Simulation summary

Zn4Te3Se [P-43m] by PBEsol+D3(BJ) → bulk modulus 55 GPa
2H-LaBr2, freestanding sheet, number of layers: 1 by DFT (LDA) → density of states within about 0.2 eV of the Fermi level 1.440 states/eV per atom
LiPdGa2 [Fm-3m], (110) face, film 6.6 angstroms in thickness by DFT (PBE) → surface energy 0.8 J/m²
ordered BeCd0.5Zn0.5Te1.5Se0.5 [Cm], (010) face, film 8.2 angstroms in thickness by DFT (PBEsol) → ionization potential 5.5 eV
GaSbP6 [R3m], (11-20) face, film 18.2 angstroms in thickness by DFT (LDA) → work function 5.0 eV
rutile SnO2 [P42/mnm], (100) surface, 4.8 Å film by DFT (r2SCAN) → ionization potential 8.4 eV [experiment: SnO2 (rutile, P42/mnm): ionisation energy = 8.5 eV]
InGaAlAs3, (11-20) surface slab, thickness ≈ 8 Å, indices referred to the ordered cell by HSE06@PBE → computed band gap 1.7 eV
Pb3Sn [C2/m] by DFT (r2SCAN) → density of states within about 0.4 eV of the Fermi level 0.491 states/eV per atom
MnFe2 [P-3m1], (0001) face, film 9.5 angstroms in thickness by DFT (PBE) (remark: doubtful) → density of states within about 0.2 eV of the Fermi level 1.129 states/eV per atom, spin polarisation near the Fermi level -13.02 %, largest spin moment on one atom 2.813 μB
HfTiN2 [P-3m1], (10-10) surface, 5.3 Å film by RPBE (remark: doubtful: it includes the strain energy of another functional's geometry) → surface energy 1.5 J/m²
Sr2TiSnO6 [Fm-3m] by DFT (PBEsol) (remark: doubtful) → mean electron effective mass 2.93 electron masses
1T-HfSe2 [P-3m1] by PBE+D3(BJ) → lattice constant a 3.717 Å, lattice constant c 6.088 Å, density 7.668 g/cm³, mean distance to the nearest neighbour 2.669 Å, mean distance from Se to its 3 nearest neighbours 2.669 Å [experiment: a = 3.733, c = 6.146 Å (C6), density = 7.46 g/cm³]
hcp Zn [P6_3/mmc], (0001) face, film 9.9 angstroms in thickness by MACE-MPA-0 (machine-learned potential) → surface energy 0.3 J/m² [experiment: surface energy = 0.575 J/m² (hcp, single crystal, (0001) face, cleavage)]
zinc-blende HgTe by Stillinger-Weber (force field) → volume 34 Å³ per atom [experiment: volume = 33.70 Å³/atom (diffraction)]
fluorite-type CoSi2 [Fm-3m], Fe substituting for Co, 1 in 8 by DFT (PBEsol) → lattice constant a 5.316 Å, mean distance from the doped site to its 8 nearest neighbours 2.297 Å, change in volume per atom 0.196 %
VOCl [Pmmn], Se substituting for Cl, under +1.5% of biaxial strain in the (001) plane, 25% Se by rVV10 (remark: doubtful: the result may have an error that comes from the set-up or the analysis) → largest spin moment on one atom 1.322 μB